Simulation summary

Within PBEsol, SnTaS<sub>2</sub> [P6<sub>3</sub>/mmc] is found to have a theoretical band gap of 0.00 eV. Experiment gives it a band gap of 0 eV (a metal, no gap).
Within r2SCAN, the (1 1 6) face of NdZn<sub>2</sub>Ge<sub>2</sub> [I4/mmm] is found to have a surface energy of 0.67 J/m².
CsZnP [Cmcm] was studied in HSE06, where its theoretical band gap equals 1.59 eV.
Within r2SCAN+U+rVV10, 3R-copper indium oxide is found to have a strongest infrared line of 383 cm⁻¹, a strength of the strongest infrared line of 1086 km/mol per formula unit, a strength per volume of all the infrared lines of 32.32 km/mol per Å³, a share of the strongest infrared line in the strength of all of 62 % and a highest vibration at Γ, without the longitudinal shift of 673 cm⁻¹. Measurements on it find a highest zone-centre phonon of 678 cm⁻¹ (3-layer polytype, powder, Raman).
Within r2SCAN+rVV10, the (1 0 2) face of RbAgCdTe<sub>2</sub> [Pnma] is found to have a surface energy of 0.38 J/m².
Within linear response in r2SCAN, AlB2-type scandium diboride is found to have an electron-phonon coupling λ of 0.32.
LiBeAlV2O8 [P3] (temperature: 300) was studied in Boltzmann equation in PET-MAD, on a structure that the potential relaxed and DFT didn't, where its share of the lattice thermal conductivity that is tunnelling between modes at 300 K by the Boltzmann equation in a learned potential equals 3.49 %, its share of the heat-carrying phonons' scattering that is by four-phonon collisions at 300 K by the Boltzmann equation in a learned potential equals 4.9 %, its free path beyond which half of the heat is carried at 300 K by the Boltzmann equation in a learned potential equals 38.6 nm, its lattice thermal conductivity along a at 300 K by the Boltzmann equation in a learned potential equals 9.80 W/(m K), its lattice thermal conductivity along b at 300 K by the Boltzmann equation in a learned potential equals 9.80 W/(m K) and its lattice thermal conductivity along c at 300 K by the Boltzmann equation in a learned potential equals 8.18 W/(m K).
Within r2SCAN+rVV10, the (0001) face of SrCaCuSi [R3m] is found to have a surface energy of 0.43 J/m².